Formula & Symmetry & Functional & Average volume per atom [Å³/atom] & experiment \\
\hline
MgAl2O4 & Pnma & r2SCAN & 9.6 & MgAl2O4 (Fd-3m): volume = 9.42 Å³/atom (diffraction) \\
HoNaFr$_{2}$Br$_{6}$ & Fm-3m, #225 & r2SCAN+rVV10 & 35.4 & - \\
Hf2ZrNiRh2Al3 & Amm2 & r2SCAN & 16.5 & - \\
Ga$_{6}$Hf$_{10}$N & P-31m, #162 & r2SCAN & 18.2 & - \\